DFT results

CaYAl4 (F-43m, No. 216)
functional: r2SCAN
calculated density: 3.19 g/cm^3
energy relative to the most stable decomposition products: 17 meV atom⁻¹
E_coh per atom: 3.89 eV per atom
total DOS at the Fermi energy: 0.50 per eV per atom

LaBi2O4I (P4/mmm, No. 123), temperature: 300, mass of: I, mass: 35.5
functional: Boltzmann equation in r2SCAN+rVV10, with I's mass set to 35.5
Tr(κph)/3 at T = 300 K from the phonon Boltzmann equation at the r2SCAN level, with one atomic species assigned a different mass: 6.32 W/m-K
lattice thermal conductivity along the most conductive direction at 300 K (BTE, r2SCAN, atomic mass of one element changed): 8.75 W/m-K
lowest directional κL at 300 K (r2SCAN, phonon BTE, mass of one element altered): 1.46 W/m-K
r2SCAN-BTE phonon thermal conductivity anisotropy factor (highest/lowest direction) at 300 K after changing the atomic mass of one element: 5.99
r2SCAN BTE isotope-pure κph at T = 300 K, averaged over directions, with one element assigned a different mass: 6.32 W/m-K
mean phonon Γ/ω at 300 K (r2SCAN BTE, atomic mass of one species altered): 3.04 %

BaIrSi (P4/nmm)
functional: r2SCAN
net transport spin polarization along the majority-spin direction: 0.00 %
minimum directional plasma frequency: 2.90 eV
maximum plasma frequency over all directions: 3.18 eV
ρλ product: 21.5 10⁻¹⁶ Ω m²
ρ0λ along the optimal transport axis: 17.7 10⁻¹⁶ Ω m²
product of bulk resistivity and mean free path along the least favourable axis: 24.1 10⁻¹⁶ Ω m²

AcRh2Sn2 (P4/nmm, No. 129), (101) face
functional: r2SCAN
γ_surf: 1.15 J m-2

Fe5Co4 (I4/mmm)
functional: r2SCAN
net spin moment: 2.44 μB/atom

NaBeSb (P63/mmc), temperature: 900, bands: hse06, carriers: electrons, doping: 19
functional: strained cells' levels (r2SCAN, without spin-orbit coupling)
deformation potential Ξ of the conduction band: 1.8 eV

Na3SiTe3 (P2_1/c, No. 14)
functional: HSE06
computed band gap Eg: 2.72 eV

HgCrO4 (Cmcm), (021) surface, no spin
functional: r2SCAN+rVV10
γ_surf: 0.44 J m-2

La2Rh6B (Fm-3m, No. 225), (211) face
functional: r2SCAN
γ_surf: 1.71 J m-2

AgMg2InS4 (Pmn2_1, No. 31)
functional: r2SCAN+rVV10
energy of the next band above the CBM at the same k-point, relative to the CBM: 1.03 eV
closest approach in energy of the top valence band to the next lower band around the VBM: 0.00 eV
hole effective mass in the lightest direction: 0.70 mₑ
hole effective mass in the heaviest direction: 8.45 mₑ
abs(Ev↑ − Ev↓): 0.00 eV
VB1–VB2 splitting at the VBM: 0.09 eV

CrTi4N5 (I4/m, No. 87), double counting: fixed, bands: r2scan, kelvin: 600
functional: r2SCAN+DMFT at 600 K with a fixed double counting
remark: with mostly assumed scattering
κe(600 K) from paramagnetic DMFT: 19.3 W/m-K

La3InTe6 (Cmc21)
functional: a fit to the RPA's screening (on r2SCAN's bands)
inverse screening length μ: 1.17 Å⁻¹

Ag2BeSiTe4 (I-42m, No. 121), temperature: 900, bands: hse06, carriers: holes, doping: 19
functional: AMSET without the carriers' screening of phonons (r2SCAN's bands fitted to HSE06's, with spin-orbit coupling)
Seebeck coefficient calculated with AMSET at 900 K and a hole concentration of 10¹⁹ cm⁻³: 379 uV/K
p-type PF_max (AMSET, 900 K): 18.3 μW/(cm K²)
AMSET best-axis power factor S²σ at optimal hole doping at 900 K: 22.7 μW/(cm K²)
thermoelectric power factor (PF) anisotropy ratio, best/worst axis, with hole doping optimized for the best axis (AMSET, T = 900 K): 2.6
peak p-type ZT at 900 K with an assumed lattice thermal conductivity: 0.82

Mg2Ir6B (Fm-3m), wavelength: 633, thickness: 10
functional: PBEsol, for the best-conducting or the mean polarisation
remark: above a zero of ε1 at 4.59 eV that is too damped to count
first plasmon energy Ep (best-conducting or mean polarisation): 16.31 eV

AgIn2AsS2 (Cc, No. 9)
functional: r2SCAN
calculated density: 5.08 g/cm^3
energy relative to the most stable decomposition products: 31 meV atom⁻¹
E_coh per atom: 3.22 eV per atom

CaSc4Au5 (P4/mmm)
functional: r2SCAN
shear modulus G: 38 GPa
Young's modulus of elasticity: 101 GPa

Ca3Pd2Ga2 (Pbcm, No. 57), (111) face
functional: PBEsol
γ_surf: 0.92 J m-2

Li4UO5 (I4/m, No. 87)
functional: r2SCAN
calculated density: 5.78 g/cm^3
energy relative to the most stable decomposition products: -21 meV atom⁻¹
E_coh per atom: 5.31 eV per atom

BaSiF6 (R-3m)
functional: r2SCAN
formation energy from the elements: -3.84 eV per atom
experimental value: formation enthalpy -2894 kJ/mol (298 K)

CaRhIn (Pnma, No. 62)
functional: r2SCAN
net spin moment: 0.00 μB/atom

FeNi15Zn4 (P4/mmm, No. 123)
functional: r2SCAN
formation energy from the elements: -0.11 eV per atom

In3GaSb4 (P-43m, No. 215), (100) face
functional: r2SCAN+rVV10
γ_surf: 0.51 J m-2

BaSe3 (P-421m), temperature: 300
functional: PBEsol
κL in the highest-conductivity direction (BTE, PBEsol, 300 K): 1.12 W/m-K
orientation-averaged κph at 300 K with all elements monoisotopic, from PBEsol Boltzmann transport: 1.13 W/m-K
proportion of heat-carrying phonon scattering caused by 4-phonon interactions at 300 K (Peierls-Boltzmann equation, DFT-PBEsol): 6.9 %
MFP above which phonons contribute half of κL at 300 K from the Boltzmann transport equation with PBEsol: 12.3 nm
a-axis lattice thermal conductivity at 300 K (BTE, PBEsol): 1.12 W/m-K
BTE-calculated LTC parallel to the b axis at 300 K using the PBEsol functional: 1.12 W/m-K
experimental value: thermal conductivity 1.07 W/(m K) (polycrystal, 295 K, total thermal conductivity of a semiconductor)

NaCaP (P-62m, No. 189), (20-21) face
functional: r2SCAN
γ_surf: 0.75 J m-2